HSE03 gives the (100) surface plane of LaHfNbN3 [No. 11] (slab thickness = 16.7 Å) (remark: doubtful: it includes the strain energy of another functional's geometry) a surface energy γ of 2.21 J m-2. r2SCAN predicts that neutral antisite titanium on the gold sublattice in Ti4AuAg [No. 123] (calculated in a cell of 24 atoms) has a DOS within ~0.4 eV of E_F of 0.795 states/eV per atom. DD-PBE0 gives KAlS2 [No. 15] a calculated width of the largest electronic gap close to E_F of 5.475 eV and a calculated gap between the highest occupied and lowest unoccupied levels of 5.475 eV. PBEsol predicts that Y6CSe3S2 [C2/m] has a ΔE_f of -1.81 eV atom⁻¹. HISS predicts that a platinum atom occupying an iridium lattice site in IrAg2Zn5 [No. 12] (1/4 substitution) has a DOS within ~0.4 eV of E_F of 0.228 states/eV per atom. r2SCAN gives a barium atom occupying a strontium lattice site (14-fold site) in Sr10Si10O [No. 12] (1/20 substitution) a unit-cell edge length a of 18.55 Å, a lattice parameter b of 12.91 Å, a unit cell dimension c of 4.873 Å, an average distance from the dopant site to its 2 nearest neighbors of 2.504 Å and a volume change per atom of 1.105 %. HSE06 predicts that a neutral vacancy on the aluminum sublattice (next to 1 N) in In3Al2NP4 [No. 8] (30-site supercell, all Δμ = 0 relative to the elemental phases) (remark: doubtful: it includes the strain energy of another functional's geometry) has a defect formation enthalpy ΔH_f of 4.14 eV. PET-MAD-S 1.6 (machine-learned potential) gives Hf3TiBi2P2 [P3m1] a ΔE_f of -0.90 eV atom⁻¹. PET-OMAD-S (machine-learned potential) predicts that the (101) surface of Hf3Ru2Pd [P4/mmm] (12.1 Å film) has a surface energy γ of 2.24 J m-2. DD-r2SCANH gives a tellurium atom occupying an iodine lattice site (site 2 of 3) in germanium diiodide [No. 166] (doped with 4.17% tellurium) (remark: doubtful: the moment doesn't fit the electron count, so bands are partly filled on this k-mesh) a calculated width of the largest electronic gap close to E_F of 2.060 eV, a calculated gap between the highest occupied and lowest unoccupied levels of 0.000 eV, a total spin moment m_s of the cell of 0.500 μB and a highest spin moment of any atom of 0.162 μB. As measured, undoped GeI2 (P-3m1) has a band gap of 2.59 eV (optical measurement). PBEsol+SOC gives a niobium atom occupying a silicon lattice site in CdI2-type silicon disulfide [No. 164] (1/9 substitution) (remark: doubtful: the moment doesn't fit the electron count, so bands are partly filled on this k-mesh) a calculated width of the largest electronic gap close to E_F of 0.717 eV and a calculated gap between the highest occupied and lowest unoccupied levels of 0.000 eV. r2SCAN predicts that neutral interstitial cadmium in Li2Cd2PSb [No. 160] (24-site supercell, all Δμ = 0 relative to the elemental phases) has a defect formation enthalpy ΔH_f of 2.17 eV. r2SCAN predicts that the (10-10) surface plane of PtAs [No. 194] (slab thickness = 13.4 Å) has a surface energy γ of 0.62 J m-2. HSE06 gives the (11-20) surface of Pb4GeTe5 [R-3m] (6.7 Å film) an ionization energy of 4.52 eV. HSE06 predicts that a chlorine atom occupying a sulfur lattice site (site 5 of 5) in Mg2Cd2ZnS5 [No. 44] (1/15 substitution) (remark: doubtful: it includes the strain energy of another functional's geometry) has a substitution energy of 1.44 eV. HSE06 gives a tantalum atom occupying a niobium lattice site (site 3 of 3) in Nb5Ru6Pt [No. 12] (1/10 substitution) (remark: doubtful: the cells may differ in a second way, such as a distortion that only some of them made, so their differences needn't come from the stated change) a substitution energy of -0.43 eV. LDA predicts that a (111) film of K2TcCl6 (about 11 Å thick, with Rb for the outermost K) has a workfunction of 5.26 eV. rVV10 gives the (111) surface of NpH2 [Fm-3m] (5.9 Å film) (remark: not the ground state) a net magnetic moment μ of 1.39 μB per atom. PBEsol gives Cu4MnHgGe2Te8 [No. 38] a ΔE_f of -0.06 eV atom⁻¹. PBEsol gives the (010) surface plane of La2FeCoCGe2 [No. 8] (slab thickness = 8.0 Å) a DOS within ~0.2 eV of E_F of 0.856 states/eV per atom. r2SCAN predicts that a neutral vacancy on the aluminum sublattice in RbAlC2O6 [No. 148] (40-site supercell, all Δμ = 0 relative to the elemental phases) has a defect formation enthalpy ΔH_f of 13.12 eV. r2SCAN predicts that Al substituting for Ge (site 5 of 5) in Ge5Si3C6 [Cm] (1 in 20) has a substitution energy of -0.60 eV. LDA gives Pd substituting for Ir in HfIrCu4 [F-43m] (1 in 4) a DOS within ~0.4 eV of E_F of 0.540 states/eV per atom. vdW-DF gives CsKIn2F6 [No. 146] a speed of sound (shear waves, polycrystal) of 1.457 km/s and a Debye temperature from elastic constants of 176.0 K.